Simulation summary

As measured, CuTe (Pmmn) has a volume of 22.45 Å³/atom (diffraction). r2SCANh predicts that vulcanite copper monotelluride has a volume per atom of 23.7 Å³/atom.